Computed values

Experimentally, AlP (F-43m) has a bulk modulus of 95 GPa. When AlP (Pa-3) is calculated with MACE-MPA-0 (machine-learned potential), the bulk modulus is 83 GPa. When BaPbTiO<sub>4</sub> (I4mm, No. 107) is calculated with DFT (r2SCAN), the volume is 15.0 Å³ per atom. When ScY<sub>2</sub>AlO<sub>6</sub> (R3, No. 146) is calculated with hybrid DFT (HSE06), the calculated band gap is 6.38 eV. When Fe<sub>7</sub>Pt<sub>8</sub>Ni (Cmmm, No. 65) is calculated with EAM (force field), the shear modulus (Hill average) is 56.82 GPa, the Young's modulus (Hill average) is 156.5 GPa, the Poisson's ratio (Hill average) is 0.377, the longitudinal speed of sound in a polycrystal is 4.210 km/s, the transverse speed of sound in a polycrystal is 1.868 km/s and the elastic Debye temperature is 268.2 K. When perovskite caesium cadmium fluoride (under uniaxial strain of +3.6% in the [001] direction, other dimensions fixed) is calculated with DFT-PBE (remark: doubtful), the hole mass (harmonic mean over directions) is 1.134 m_e. We ran DFT-PBEsol on vacancy-ordered double perovskite Rb<sub>2</sub>SnBr<sub>6</sub> (-2.25% equibiaxial strain in (001), other strain components zero) and found that its electron effective mass is 0.27 electron masses. When Ca<sub>3</sub>VO<sub>4</sub> (Pm-3m, No. 221) is calculated with DFT-PBE (remark: doubtful: it includes the strain energy of another functional's geometry), the formation energy is -2.51 eV per atom. We ran DFT (r2SCAN) on B33 CuZr and found that its density of states within about 0.2 eV of the Fermi level is 0.908 states/eV per atom and its mean Fermi velocity is 2.521 10⁵ m/s. We ran Tersoff (force field) on ordered Ge<sub>0.2</sub>Si<sub>0.8</sub> (R3m, No. 160) and found that its volume is 20.5 Å³ per atom. When ordered Zr<sub>0.75</sub>Ti<sub>0.25</sub>N (P4/mmm, No. 123) (under biaxial strain of -0.75% in the (001) plane) is calculated with DFT (LDA), the volume is 10.9 Å³ per atom. We ran DFT (LDA) on ordered Zr<sub>0.5</sub>Ti<sub>0.5</sub>S<sub>1.5</sub>Se<sub>0.5</sub> (P3m1, No. 156) (remark: doubtful: it includes the strain energy of another functional's geometry) and found that its formation energy is -1.48 eV per atom. We ran DFT-PBE on CoCu (Pmm2, No. 25) (under biaxial strain of +1.5% in the (001) plane) and found that its density of states within about 0.2 eV of the Fermi level is 1.076 states/eV per atom, its spin polarisation near the Fermi level is -68.69 % and its largest spin moment on one atom is 1.598 μB. When HfGe<sub>2</sub>Si<sub>3</sub>N<sub>8</sub> (Pm, No. 6) is calculated with DFT-PBEsol (remark: doubtful), the hole mass (harmonic mean over directions) is 1.388 m_e. Experimentally, LiCl (Fm-3m) has a highest zone-centre phonon of 201 cm⁻¹ (film, far-infrared transmission). When rock-salt LiCl (Fm-3m) is calculated with r2SCAN+D3(BJ) (remark: doubtful; without LO-TO splitting), the highest zone-center phonon is 256 cm⁻¹. In experiments on unstrained ZnTe (F-43m), the band gap is 2.26 eV (bulk). We ran r2SCAN+D3(BJ) on ZnTe (F-43m, No. 216) (+1% equibiaxial strain in (001), other strain components zero) and found that its calculated band gap is 1.83 eV. We ran DFT-PBEsol on inverse spinel MgGa<sub>2</sub>O<sub>4</sub> (Imma, No. 74) (+2.25% uniaxial strain parallel to [001]) (remark: doubtful: the differences between the cells may be largely numerical noise or rounding) and found that its hole mass (harmonic mean over directions) is 1.492 m_e. When WC-type NbN is calculated with DFT-PBEsol, the resistivity times mean free path, ρλ (along c) is 78.79 10⁻¹⁶ Ω m². When Fe5Co4Ni (P4/mmm) is calculated with MACE-MPA-0 (machine-learned potential), the lowest optical phonon at the zone centre (negative if imaginary) is 89.86 cm⁻¹. As measured, unstrained PbCl2 (Pnma) has a volume of 25.91 Å³/atom (diffraction). When cotunnite (PbCl2) (Pnma) (-0.8% uniaxial strain along [100]) is calculated with DFT-PBEsol, the volume is 25.5 Å³ per atom. When GeSi<sub>2</sub>N<sub>4</sub> (Pm, No. 6) (under biaxial strain of +2.4% in the (100) plane) is calculated with GFN1-xTB (tight binding), the hole mass (harmonic mean over directions) is 2.046 m_e, the energy relative to the unstrained cell is 12.78 meV/atom and the mean in-plane stress, positive in tension is 7.120 GPa. We ran MACE-MPA-0 (machine-learned potential) on MoNbN<sub>2</sub> (P4/mmm, No. 123) (remark: without LO-TO splitting) and found that its highest zone-center phonon is 349 cm⁻¹. As measured, Al1.5Ga0.5O3 (alloy, R-3c) has a band gap of 7.88 eV (film, XPS energy-loss onset). When ordered Al<sub>1.5</sub>Ga<sub>0.5</sub>O<sub>3</sub> (R3, No. 146) is calculated with PBE0@PBE, the calculated band gap is 7.39 eV. We ran rev-vdW-DF2 on MnNiP (P-62m) (remark: doubtful: it includes the strain energy of another functional's geometry) and found that its formation energy is -0.55 eV per atom. We ran DFT-PBE on AlWRu (I4mm, No. 107) (P = 16 GPa) and found that its density is 12.66 g/cm³, its mean distance to the nearest neighbour is 2.566 Å and its mean distance from the Ru site to its 12 nearest neighbours is 2.690 Å.